First-principles data

elpasolite CLYC in No. 225 by optB88-vdW -> calculated E_gap 4.82 eV; vs measured: band gap = 7.5 eV (estimate from optical spectroscopy)
NaAgPdH4 in I-4m2 by HSE06@PBE -> calculated E_gap 0.97 eV
AlYPAs in No. 160, using the InAlPAs cell parameters by DFT (PBE) -> calculated E_gap 1.05 eV
InTaO4 in Cmmm, +2% biaxial strain in the (100) plane by PBE0@PBE -> calculated E_gap 4.98 eV
potassium zinc sulfide K₆ZnS₄ in No. 186 by HSE06@PBE -> calculated E_gap 2.98 eV
Nb5Ge3 in I4/mcm, +2% biaxial strain in the (001) plane, other dimensions held by DFT (PBE) -> calculated E_gap 0.00 eV; vs measured: unstrained Nb5Ge3 (I4/mcm): band gap = 0 eV (a metal, no gap)
InSe, sheet by HSE06@PBE -> calculated E_gap 2.41 eV
ZrHf₄C₂N₃ in No. 44, +1% biaxial (001) strain at constant perpendicular cell length by DFT (PBE) -> calculated E_gap 0.00 eV
defect chalcopyrite CdGa2Se4 in I-4 by r2SCAN meta-GGA -> calculated E_gap 1.93 eV; vs measured: band gap = 2.43 eV (defect chalcopyrite, 298 K)
GeBi₂Te₄ in No. 166, (0001) plane strained biaxially by -2% by HSE06 hybrid DFT -> calculated E_gap 1.03 eV; vs measured: unstrained GeBi2Te4 (R-3m): band gap = 0.2 eV
ScSbTe₂Se, 2D slab by DFT (PBE) -> calculated E_gap 1.24 eV
2H-tin disulfide in No. 164 by PBE+D3(BJ) -> calculated E_gap 1.24 eV; vs measured: band gap = 2.2 eV (CdI2 type, berndtite)